orthorhombic TaWMo2Se8 (Pmm2, No. 25), +1.2% biaxial strain in the (010) plane by PBE+D3(BJ) => a-axis length 3.357 Å, cell length b 12.57 Å, lattice parameter c 5.822 Å, D_calc 8.029 g/cm3, nearest-neighbor distance averaged over all atoms 2.549 Å, d_min(W–first shell) 2.543 Å
trigonal GeSi2 (P3m1, No. 156), -1% uniaxial strain along [0001] by DFT-PBEsol => a-axis length 3.899 Å, lattice parameter c 9.432 Å, D_calc 3.445 g/cm3, nearest-neighbor distance averaged over all atoms 2.365 Å, d_min(Ge–first shell) 2.381 Å, longest Ge–neighbour distance in the first coordination sphere 2.389 Å
cubic Ba2TiSnO6 (Fm-3m, No. 225) by DFT-PBEsol => a-axis length 8.103 Å, D_calc 6.707 g/cm3, nearest-neighbor distance averaged over all atoms 2.164 Å
Zr2CS MAX phase (P63/mmc, No. 194) by DFT-PBEsol => a-axis length 3.388 Å, lattice parameter c 12.11 Å, D_calc 6.250 g/cm3, nearest-neighbor distance averaged over all atoms 2.396 Å, d_min(C–first shell) 2.308 Å, longest C–neighbour distance in the first coordination sphere 2.308 Å [expt.: a = 3.409, c = 12.142 Å (303 K, powder X-ray diffraction), density = 6.2 g/cm³]
monoclinic MgSbF5 (P21/c, No. 14), +1.6% biaxial strain in the (010) plane by DFT-PBE => a-axis length 5.733 Å, cell length b 10.05 Å, lattice parameter c 8.253 Å, D_calc 3.883 g/cm3, nearest-neighbor distance averaged over all atoms 2.010 Å, d_min(Sb–first shell) 2.026 Å
Zr2Fe3Ge (P63/mmc), -3.6% biaxial strain in the (0001) plane by DFT (LDA) => a-axis length 4.736 Å, lattice parameter c 8.163 Å, D_calc 8.851 g/cm3, nearest-neighbor distance averaged over all atoms 2.494 Å, d_min(Ge–first shell) 2.478 Å, longest Ge–neighbour distance in the first coordination sphere 2.478 Å [expt.: unstrained Zr2Fe3Ge (MgZn2 type, P63/mmc): a = 5.02, c = 8.169 Å]
tetragonal Co4Zr4Ge7 (I4/mmm, No. 139) by DFT-PBE => a-axis length 13.27 Å, lattice parameter c 5.245 Å [expt.: a = 13.228, c = 5.229 Å (V-phase)]
Zr3Ga2 (P4/mbm), -0.75% biaxial strain in the (001) plane by DFT-PBEsol => a-axis length 7.212 Å, lattice parameter c 3.696 Å, D_calc 7.137 g/cm3, nearest-neighbor distance averaged over all atoms 2.678 Å, d_min(Zr–first shell) 2.754 Å, longest Zr–neighbour distance in the first coordination sphere 3.237 Å [expt.: unstrained Zr3Ga2 (P4/mbm): a = 7.349, c = 3.692 Å (diffraction)]
GdLaRu4Si4 (Cmmm) by DFT-PBEsol => a-axis length 5.905 Å, cell length b 9.681 Å, lattice parameter c 5.903 Å, D_calc 7.999 g/cm3, nearest-neighbor distance averaged over all atoms 2.533 Å, d_min(Ru–first shell) 2.365 Å
ZrTaC2 (P4/mmm), +0.8% biaxial strain in the (001) plane by DFT-PBE => a-axis length 3.271 Å, lattice parameter c 4.549 Å, D_calc 10.11 g/cm3, nearest-neighbor distance averaged over all atoms 2.275 Å, d_min(Ta–first shell) 2.275 Å, longest Ta–neighbour distance in the first coordination sphere 2.313 Å
monoclinic Ge4SSe2Te (Pm, No. 6), +0.5% biaxial strain in the (001) plane by rev-vdW-DF2 => a-axis length 4.473 Å, cell length b 3.939 Å, lattice parameter c 11.05 Å, D_calc 5.189 g/cm3, nearest-neighbor distance averaged over all atoms 2.560 Å, d_min(Ge–first shell) 2.410 Å
Ti6BSi2 (P-62m) by DFT-PBE => a-axis length 6.789 Å, lattice parameter c 3.316 Å, D_calc 4.444 g/cm3, nearest-neighbor distance averaged over all atoms 2.503 Å, d_min(B–first shell) 2.318 Å, longest B–neighbour distance in the first coordination sphere 2.318 Å [expt.: a = 6.801, c = 3.338 Å (diffraction)]
tetragonal TiTa3Co8 (P-4m2, No. 115), -1% biaxial strain in the (001) plane by DFT-PBEsol => a-axis length 4.631 Å, lattice parameter c 6.676 Å, D_calc 12.32 g/cm3, nearest-neighbor distance averaged over all atoms 2.445 Å, d_min(Ti–first shell) 2.718 Å, longest Ti–neighbour distance in the first coordination sphere 2.833 Å
trigonal BiNb2SbS4 (P-3m1, No. 164) by DFT-PBE => a-axis length 3.386 Å, lattice parameter c 17.42 Å, D_calc 6.190 g/cm3, nearest-neighbor distance averaged over all atoms 2.569 Å, d_min(Sb–first shell) 2.772 Å, longest Sb–neighbour distance in the first coordination sphere 2.772 Å
CoAgCu2 (Pmm2), +0.8% uniaxial strain along [001] by DFT-PBEsol => a-axis length 2.554 Å, cell length b 4.222 Å, lattice parameter c 4.670 Å, D_calc 9.690 g/cm3, nearest-neighbor distance averaged over all atoms 2.526 Å, d_min(Co–first shell) 2.535 Å
c-HfO2, at 9 GPa by DFT-r2SCAN => a-axis length 4.983 Å, D_calc 11.30 g/cm3, nearest-neighbor distance averaged over all atoms 2.158 Å, d_min(O–first shell) 2.158 Å, longest O–neighbour distance in the first coordination sphere 2.158 Å, volume change -2.989 % [expt.: HfO2 (fluorite, Fm-3m) at ambient pressure: a = 5.115 Å, density = 10.3 g/cm³ (high-temperature phase)]